DFT results

We ran PBE0 on M-fergusonite NbO$_4$Sm and found that its static dielectric constant is 20.3. Experiment gives it a static permittivity of 17.3 (polycrystal, 95.6% dense, Hakki-Coleman microwave resonator).
We ran RPBE on orthorhombic CaGa$_2$O$_4$ [Pna2$_1$] and found that its static dielectric constant is 12.5. Experiment gives CaGa2O4 (phase not stated) a static permittivity of 10.6 (ceramic, microwave frequency, sintered at 1275 C).
When NaCl-type BaSe is calculated with r2SCAN+D3, the static dielectric constant is 12.0. Experimentally, it has a static permittivity of 10.7.
When phenacite-type Li$_2$MoO$_4$ is calculated with BLYP, the static dielectric constant is 5.5. In the lab, Li2MoO4 (R-3) shows a static permittivity of 5.5 (ceramic, microwave frequency, sintered at 540 C).
When 1:2 ordered perovskite Ba$_3$MgO$_9$Ta$_2$ is calculated with r2SCAN0, the static dielectric constant is 25.3. In the lab, it shows a static permittivity of 25 (ceramic, at 10 GHz).
We ran HSE06+D3 on cubic Bi$_4$Ge$_3$O$_{12}$ [I-43d] and found that its static dielectric constant is 14.7. As measured, it has a static permittivity of 16 (cubic, single crystal, unclamped).
When MgO is calculated with LDA, the static dielectric constant is 9.8. Experimentally, it has a static permittivity of 9.8 (at 10 GHz).
We ran RPBE on trigonal BiITe [P3m1] (remark: it relaxed far from the starting structure) and found that its static dielectric constant is 20.4.
When orthorhombic BaCuEr$_2$O$_5$ [Pnma] is calculated with r2SCAN, with PBEsol+U's ε∞, the static dielectric constant is 17.9. In experiments on BaCuEr2O5 (Pnma), the static permittivity is 13.5 (ceramic, microwave frequency).
When rutile F$_2$Mn [P4$_2$/mnm] is calculated with revPBE+D3 (remark: D3 may have made this false), the static dielectric constant is 9.4.
We ran r2SCAN+D3 on beta-Bi$_2$Mo$_2$O$_9$ (remark: D3 may have made this false) and found that its static dielectric constant is 31.3. Experiment gives it a static permittivity of 38 (ceramic, at microwave frequency).
We ran revPBE+D3 on CuB2O4 [I-42d] and found that its static dielectric constant is 7.7. As measured, CuB2O4 (I-42d) has a static permittivity of 5.3 (tetragonal, ceramic, 293 K, terahertz time domain spectroscopy).
When rhombohedral B4C [R-3m] is calculated with PBE, the static dielectric constant is 9.2. In the lab, B4C (R-3m) shows a static permittivity of 10 (rhombohedral).
We ran HSEsol on orthorhombic CsPbBr3 [Pnma] and found that its static dielectric constant is 21.0. When it is measured, the static permittivity is 20.5 (MHz dielectric measurement).
We ran HSEsol on La2Ti2O7 [P21] and found that its static dielectric constant is 50.6. In experiments on it, the static permittivity is 47 ((110) layered perovskite, at microwave frequency).
We ran r2SCANh on rock-salt BrLi and found that its static dielectric constant is 14.7. In experiments on it, the static permittivity is 13.25.
We ran PBE+U on ZnCr2O4 [Fd-3m] and found that its static dielectric constant is 10.2.
We ran r2SCANh on hexagonal ILiO$_3$ and found that its static dielectric constant is 7.3. In the lab, it shows a static permittivity of 6.6 (for longitudinal-wave transducer element).
We ran LDA on Na2WO4 [Fd-3m] and found that its static dielectric constant is 5.7. In the lab, Na2WO4 (Fd-3m) shows a static permittivity of 5.6 (powder, microwave dielectric measurement at 13.1 GHz).
We ran PBE0 on CdTe and found that its static dielectric constant is 10.1. Experimentally, it has a static permittivity of 10.2 (zincblende, 300 K).
When YVO4 [I41/amd] is calculated with r²SCAN, the static dielectric constant is 11.1. Experiment gives it a static permittivity of 11.03 (polycrystal, microwave TE01δ resonator).
We ran RPBE on orthoferrite FeO$_3$Tb and found that its static dielectric constant is 55.1. Measurements on it find a static permittivity of 21.7 (orthorhombic perovskite, single crystal, along c, 300 K, infrared reflectivity fit).
We ran B3LYP on tetragonal CaO$_4$W [I4$_1$/a] and found that its static dielectric constant is 10.5. Experiment gives it a static permittivity of 10.7 (powder, microwave permittivity measurement).
When distorted-rutile NbO$_2$ [I4$_1$/a] is calculated with BLYP, the static dielectric constant is 35.4. Experiment gives it a static permittivity of 28 (low-temperature phase (distorted rutile), in the basal plane, 298 K, IR reflectance oscillator fit).
When triclinic Ag$_2$Mo$_2$O$_7$ is calculated with LDA, the static dielectric constant is 19.1. In the lab, it shows a static permittivity of 13.3 (ceramic, microwave, sintered at 460 C).
We ran r²SCAN on scheelite-type SrMoO4 [I41/a] and found that its static dielectric constant is 9.2. Measurements on it find a static permittivity of 9.49 (ceramic, microwave frequency).
We ran LDA on monoclinic InNbO$_6$Sr$_2$ [P2$_1$/c] and found that its static dielectric constant is 23.8. As measured, InNbO6Sr2 (phase not stated) has a static permittivity of 26 (ceramic, microwave frequency).
We ran RPBE on BaSi2O5 [Pnma] and found that its static dielectric constant is 9.9. When BaSi2O5 (Pnma) is measured, the static permittivity is 6.7 (polycrystal, 92% dense, Hakki-Coleman resonator).
When GaN is calculated with BLYP, the static dielectric constant is 11.2. In experiments on it, the static permittivity is 8.9 (wurtzite).
We ran revPBE on thortveitite-type Mn$_2$O$_7$P$_2$ and found that its static dielectric constant is 16.3. As measured, it has a static permittivity of 7.34 (powder, microwave dielectric measurement).
When 1T-S$_2$Zr [P-3m1] is calculated with r2SCAN+rVV10, the static dielectric constant is 29.8. When it is measured, the static permittivity is 34.5 (CdI2 type, in the basal plane, 298 K, infrared reflectance).
We ran r2SCAN+D3 on AlSb and found that its static dielectric constant is 11.4. As measured, AlSb (F-43m) has a static permittivity of 11 (300 K).